{"formula": "rhombohedral InAlTe2", "sg": "R3m", "case": "(11-20) face, film thickness 6.1 Å", "xc": "BEEF-vdW", "calculated band gap Eg [eV]": 0.67}
{"formula": "δ-MoC", "xc": "DFT (r2SCAN)", "calculated band gap Eg [eV]": 0.00, "experiment": "band gap 0 eV (NaCl type, a metal, no gap)"}
{"formula": "MgPt4Ni4", "sg": "I4/mmm", "xc": "DFT (r2SCAN)", "calculated band gap Eg [eV]": 0.00}
{"formula": "tetragonal Cs3H2F", "sg": "I4/mmm", "case": "(100) face, film thickness 10.8 Å", "xc": "HSEsol", "calculated band gap Eg [eV]": 2.57}
{"formula": "tetragonal LuPb2", "sg": "I4/mmm", "case": "(100) face, film thickness 7.7 Å", "xc": "hybrid DFT (HSE06)", "calculated band gap Eg [eV]": 0.00}
{"formula": "hexagonal LaC8", "sg": "P6/mmm", "case": "(10-11) face, film thickness 6.3 Å", "xc": "hybrid DFT (HSE06)", "calculated band gap Eg [eV]": 0.00}
{"formula": "tetragonal MgCdHg2Se4", "sg": "P4mm", "xc": "DFT (r2SCAN)", "calculated band gap Eg [eV]": 0.00}
{"formula": "YNbIr2Sb2", "sg": "Pmn21", "case": "(010) surface, 9.0 Å film", "xc": "hybrid DFT (HSE06)", "calculated band gap Eg [eV]": 0.38}
{"formula": "RhNiCuGa", "case": "thin film exposing the (110) face, ≈8 Å thick, Cu → Mn substitution at the outermost Cu sites", "xc": "hybrid DFT (HSE06)", "calculated band gap Eg [eV]": 0.00}
{"formula": "rhombohedral La2GeI2", "sg": "R-3m", "case": "two-dimensional (2D) nanosheet, number of layers: 2", "xc": "hybrid DFT (HSE06)", "calculated band gap Eg [eV]": 0.73}
{"formula": "tetragonal NbNi2Al", "sg": "P4/mmm", "case": "(110) face, film thickness 17.6 Å", "xc": "HISS", "calculated band gap Eg [eV]": 0.00, "experiment": "bulk NbNi2Al (Fm-3m): band gap 0 eV (a metal, no gap)"}
{"formula": "Co6Cu", "sg": "C2/m", "xc": "hybrid DFT (HSE06)", "calculated band gap Eg [eV]": 0.00}
{"formula": "cubic V3CrRu4", "sg": "Im-3m", "xc": "DFT (LDA)", "calculated band gap Eg [eV]": 0.00}
{"formula": "tetragonal Ir3Ni4", "sg": "I4/mmm", "xc": "DFT (r2SCAN)", "calculated band gap Eg [eV]": 0.00}
{"formula": "Lu4Te3S3O", "sg": "C2", "xc": "DFT (PBEsol)", "calculated band gap Eg [eV]": 0.96}
{"formula": "triclinic CaLaRh2Sn4", "sg": "P-1", "xc": "hybrid DFT (HSE06)", "calculated band gap Eg [eV]": 0.00}
{"formula": "orthorhombic In3GaAlSb5", "sg": "Imm2", "case": "(100) face, film thickness 6.8 Å", "xc": "DFT (LDA)", "remark": "doubtful: the gap is so narrow that the bands may be crossed or inverted", "calculated band gap Eg [eV]": 0.11}
{"formula": "Cs2TlMnCl6", "case": "thin film exposing the (110) face, film thickness ~8 Å, plane indexed on the ordered lattice, F replacing the outermost Cl atoms", "xc": "hybrid DFT (HSE06)", "calculated band gap Eg [eV]": 2.33}
{"formula": "orthorhombic Ti3Zn2Ga", "sg": "Cmmm", "xc": "HSE12s+SOC", "calculated band gap Eg [eV]": 0.00}
{"formula": "D023 MgAg3", "case": "(100) face, film thickness 8.1 Å", "xc": "hybrid DFT (HSE06)", "calculated band gap Eg [eV]": 0.00}
{"formula": "hexagonal ScOsGe", "sg": "P-62m", "case": "(10-10) face, film thickness 18.0 Å", "xc": "hybrid DFT (HSE06)", "calculated band gap Eg [eV]": 0.00}
{"formula": "monoclinic YScTa2Ir4SbP3", "sg": "Pm", "xc": "hybrid DFT (HSE06)", "calculated band gap Eg [eV]": 1.04}
{"formula": "Y2Zr2N3", "sg": "C2/m", "xc": "hybrid DFT (HSE06)", "calculated band gap Eg [eV]": 0.00}
{"formula": "trigonal Fe2Co3Ga", "sg": "P-3m1", "case": "(10-10) face, film thickness 3.4 Å", "xc": "DFT (PBEsol)", "calculated band gap Eg [eV]": 0.00}